According to hybrid DFT (HSE06), cadmium beryllium telluride (Cd3BeTe4) (P-43m) has a theoretical minimum direct band gap of 2.09 eV.
According to hybrid DFT (HSE06), Na2ICl (R-3m) has a theoretical minimum direct band gap of 4.26 eV.
According to hybrid DFT (HSE06), rubidium scandium tungsten oxide (RbScW2O8) (P-3m1) has a theoretical minimum direct band gap of 5.81 eV and a theoretical E_g (with SOC) of 5.68 eV.
At the r2SCAN+rVV10 level, CuAu-I ordered InGaAs2 shows a theoretical minimum direct band gap of 0.35 eV. Experimentally, Ga0.5In0.5As (alloy, F-43m) has a band gap of 0.81 eV.
At the hybrid DFT (HSE06) level, barium calcium oxide (BaCaO2) (I4_1/amd) shows a theoretical minimum direct band gap of 3.89 eV.
According to hybrid DFT (HSE06), Mg4Te3Se (Pm-3m) has a theoretical minimum direct band gap of 1.07 eV.
At the hybrid DFT (HSE06) level, calcite-type SrCO3 shows a theoretical minimum direct band gap of 6.64 eV, a theoretical E_g (with SOC) of 6.50 eV, a crystallographic density D_x of 3.38 g/cm3 and a formation energy ΔE_cp relative to the most competing phases of 29 meV per atom. In the lab, SrCO3 (strontianite, Pnma) shows a density of 3.75 g/cm³ (printed as specific gravity).
According to hybrid DFT (HSE06), promethium magnesium selenide (Pm2MgSe4) (Fd-3m) (remark: 4f levels left out) has a theoretical minimum direct band gap of 1.87 eV and a theoretical E_g (with SOC) of 1.74 eV.
At the hybrid DFT (HSE06) level, barium lanthanum silver sulfide (Ba2LaAg5S6) (C2/m) shows a theoretical minimum direct band gap of 2.39 eV and a theoretical E_g (with SOC) of 2.20 eV.
According to hybrid DFT (HSE06), Bi4Ge3O12 (I-43d) has a theoretical minimum direct band gap of 4.99 eV. Experiment gives it a band gap of 4.1 eV (eulytite, 298 K, approximate value).
At the hybrid DFT (HSE06) level, Ag3BiTe4 (P-1) shows a theoretical minimum direct band gap of 0.61 eV and a theoretical E_g (with SOC) of 0.11 eV.
At the hybrid DFT (HSE06) level, calcium aluminum antimonide (Ca3AlSb3) (Pnma) shows a theoretical minimum direct band gap of 0.76 eV and a theoretical E_g (with SOC) of 0.56 eV. In experiments on it, the band gap is 0.65 eV.
According to hybrid DFT (HSE06), monoclinic wolframite ScNbO4 has a theoretical minimum direct band gap of 5.22 eV, a theoretical E_g (with SOC) of 5.20 eV, a crystallographic density D_x of 4.83 g/cm3 and a formation energy ΔE_cp relative to the most competing phases of -51 meV per atom. In the lab, it shows a band gap of 4.8 eV (monoclinic wolframite-type, powder, UV-vis diffuse reflectance).
At the hybrid DFT (HSE06) level, Gd4Si3S12 (P21/c) shows a theoretical minimum direct band gap of 3.32 eV.
At the hybrid DFT (HSE06) level, sodium thallium fluoride (Na5TlF8) (Immm) shows a theoretical minimum direct band gap of 5.53 eV.
At the hybrid DFT (HSE06) level, AgZn2InTe4 (I-42m) shows a theoretical minimum direct band gap of 1.47 eV.